[PET-OMAD-S+D3(BJ) (machine-learned potential)] W2Se3Te in No. 164, P-3m1 configuration, 24% heteroatomic pairs: bulk modulus B0 = 72 GPa
[GFN1-xTB (tight binding)] GeSi4C5 in R3m: bulk modulus B0 = 197 GPa
[GGA-PBEsol] NiCu2 in No. 225 (remark: doubtful): bulk modulus B0 = 136 GPa
[PET-OMat-S (machine-learned potential)] TiWRuCo in No. 99: bulk modulus B0 = 211 GPa
[GGA-PBEsol] β-tin Si in I41/amd: bulk modulus B0 = 116 GPa; vs observed: Si (Fd-3m): bulk modulus = 98.8 GPa (isothermal)
[PET-MAD-S 1.6 (machine-learned potential)] In2AsP in P21/m: bulk modulus B0 = 54 GPa
[PET-OMat-S (machine-learned potential)] LiSrGaP2 in I-4m2: bulk modulus B0 = 53 GPa
[MACE-MPA-0 (machine-learned potential)] HfZrSn2O8 in No. 115: bulk modulus B0 = 153 GPa
[PET-MAD-S 1.6 (machine-learned potential)] CaCdAsI in No. 25: bulk modulus B0 = 23 GPa
[LDA] B2NP in No. 187: bulk modulus B0 = 97 GPa
[GGA-PBEsol] TeSnO4 in No. 65: bulk modulus B0 = 172 GPa
[rigid-ion Morse (force field)] BaSrZrSnO6 in No. 47: bulk modulus B0 = 166 GPa
[LDA] TaNbP2 in No. 44: bulk modulus B0 = 221 GPa
[SevenNet-l3i5 (machine-learned potential)] ScGa2AlO6 in No. 146, fixed ScIn2AlO6 cell: bulk modulus B0 = 113 GPa
[LDA] carbon in No. 227: bulk modulus B0 = 466 GPa; vs observed: bulk modulus = 442 GPa (diamond, ultrasonic measurement)
[MACE-MPA-0 (machine-learned potential)] Al2GeSiO7 in No. 8: bulk modulus B0 = 161 GPa
[r2SCAN+rVV10] marcasite-type RuP2 in Pnnm: bulk modulus B0 = 205 GPa
[MACE-MPA-0 (machine-learned potential)] Sc4InGaN6 in Pm: bulk modulus B0 = 185 GPa
[SevenNet-0 (machine-learned potential)] Ru2Pt2GeSi3 in Pm: bulk modulus B0 = 118 GPa
[PET-OMAD-S+D3(BJ) (machine-learned potential)] AsPS3 in No. 12: bulk modulus B0 = 33 GPa
[GGA-PBEsol] rock-salt vanadium(IV) carbide: bulk modulus B0 = 324 GPa
[MACE-MPA-0 (machine-learned potential)] WMo in No. 65: bulk modulus B0 = 339 GPa
[LDA] Sn2GePb2 in No. 44: bulk modulus B0 = 43 GPa
[PET-MAD-S 1.6 (machine-learned potential)] Cd3Zn5 in No. 25 (remark: doubtful: it relaxed to a cell whose proportions differ from the given one's by over 8%): bulk modulus B0 = 70 GPa
[GFN1-xTB (tight binding)] Ga5AlNAs5 in No. 6: bulk modulus B0 = 61 GPa
[MACE-MPA-0 (machine-learned potential)] MgLa2GeO6 in P4/mmm: bulk modulus B0 = 167 GPa
[r2SCAN+rVV10] B2 IrAl in Pm-3m: bulk modulus B0 = 258 GPa
[PET-OMAD-S (machine-learned potential)] R8 germanium: bulk modulus B0 = 58 GPa; vs observed: Ge (Fd-3m): bulk modulus = 77 GPa (experimental reference value)
[SevenNet-0 (machine-learned potential)] LaTiAl2O6 in P4/mmm: bulk modulus B0 = 220 GPa
[SevenNet-0 (machine-learned potential)] B2 LaIn: bulk modulus B0 = 45 GPa
[GGA-PBE] HfIr3 in No. 221: bulk modulus B0 = 282 GPa; vs observed: bulk modulus = 279 GPa (powder, high-pressure X-ray diffraction)
[GGA-PBEsol] TiSiC2 in R3m: bulk modulus B0 = 189 GPa